Compound  Symmetry  System  measured  Functional  Remark  Calculated band gap [eV]
TaMoCSe2  P3m1  -  -  HSE06+D3(BJ)  -  0.00
rhombohedral Ga<sub>3</sub>In<sub>4</sub>P<sub>3</sub>As<sub>4</sub>  R3m  +1.5% uniaxial strain along [0001]  -  PBE0  -  1.20
rhombohedral Ga<sub>6</sub>InP<sub>5</sub>As<sub>2</sub>  R3m  -2.25% uniaxial strain along [11-20]  -  DFT-HSE06  -  1.18
rhombohedral Ba<sub>2</sub>OS  R-3m  -  -  HSEsol  -  2.90
tetragonal Cu<sub>2</sub>Au<sub>4</sub>Ni  I4/mmm  -  -  DFT-r2SCAN  -  0.00
orthorhombic HgNa<sub>2</sub>Br<sub>4</sub>  Cmmm  -  -  DFT-HSE06  -  2.84
rhombohedral HgLiN  R3m  on the lattice of LiCdN  -  DFT-HSE06  -  0.00
orthorhombic VKBr<sub>5</sub>Cl  Imm2  -  -  DFT-PBEsol  -  0.42
YZnGa  P63mc  at 8 GPa  -  HSE12  -  0.00
cubic MgBa<sub>3</sub>O<sub>4</sub>  Pm-3m  -  -  LC-ωPBE  -  6.84
Ga2AlN3  I-4m2  at 5 GPa  Ga2AlN3 (alloy, P63mc): band gap = 4.09 eV (film, photoluminescence peak)  DFT-HSE06  -  3.95
tetragonal RuNiCaGe<sub>2</sub>  I-4m2  -  -  HSE12  -  0.00
MgSO4  I-4  -1% uniaxial strain along [001]  -  DFT-HSE06  -  7.45
tetragonal Hf<sub>2</sub>Ba<sub>3</sub>O<sub>7</sub>  I4/mmm  -1.5% biaxial strain in the (100) plane  -  evGW0@r2SCAN  -  5.07
rhombohedral CdS  R3m  -  CdS (P63mc): band gap = 2.58 eV (at 1.3 K)  DFT-HSE06  -  2.14
GaAl3N4  P-4m2  -  Al0.75Ga0.25N (alloy, wurtzite, P63mc): band gap = 5.25 eV (film, 300 K, deep-UV photoluminescence)  GW (G0W0 from HSE06)  -  4.91
rhombohedral GaBAs<sub>2</sub>  R3m  at 7.5 GPa  -  DFT (LDA)  doubtful: the gap is so narrow that the bands may be crossed or inverted  0.14
trigonal PtZr<sub>2</sub>S<sub>6</sub>  P-3m1  +2% uniaxial strain along [1-100]  -  HSE06+D3  -  1.30
tetragonal NiNb  P4/mmm  on the lattice of VNi  -  HISS  -  0.00
α-V2O5  Pmmn  -  optical gap = 2.11 eV (orthorhombic Pmmn, powder, 300 K, UV-vis diffuse reflectance)  evGW0@r2SCAN  -  4.06
KAgSbCl6  C2  on the lattice of KAgBiCl6  -  DFT-HSE06  -  0.00
monoclinic Zn<sub>2</sub>HgCdS<sub>4</sub>  Cm  +0.75% uniaxial strain along [010]  -  GW (G0W0 from HSE06)  -  2.36
Sn6STe5  P-3m1  at 2 GPa  -  DFT-r2SCAN  -  0.00
orthorhombic TiW<sub>2</sub>C<sub>2</sub>Si  Amm2  -  -  DFT-HSE06  -  0.00
tetragonal SnNbSc  P4/nmm  on the lattice of ScNbGe  -  DFT-HSE06  -  0.00
CuAu-ordered InCuS<sub>2</sub>  P-4m2  +1.5% biaxial strain in the (110) plane  unstrained InCuS2 (I-42d): band gap = 1.53 eV (bulk)  DFT-HSE06  -  1.14
Ga2O3  Pnma  -  Ga2O3 (C2/m): band gap = 4.8 eV (approximate)  B3LYP+SOC  -  3.67
famatinite In<sub>0.25</sub>Ga<sub>0.75</sub>As  -  -  In0.25Ga0.75As (alloy, F-43m): band gap = 1.18 eV (film, strained on GaAs, optical measurement)  DFT-HSE06  -  0.95
trigonal ordered GaP<sub>0.75</sub>Sb<sub>0.25</sub>  P3m1  -  -  WC  -  0.00
orthorhombic Sc<sub>2</sub>S<sub>3</sub>  Immm  on the lattice of Sc2Se3  unstrained Sc2S3 (Fddd): band gap = 2.53 eV (powder, diffuse reflection spectroscopy)  revPBE0  -  3.17
tetragonal In<sub>5</sub>N<sub>2</sub>As<sub>3</sub>  I-4m2  -  -  DFT-PBEsol  -  0.00
orthorhombic ordered Ta<sub>1.5</sub>Nb<sub>2.5</sub>Pt  Amm2  -  -  r2SCAN+D3(BJ)  -  0.00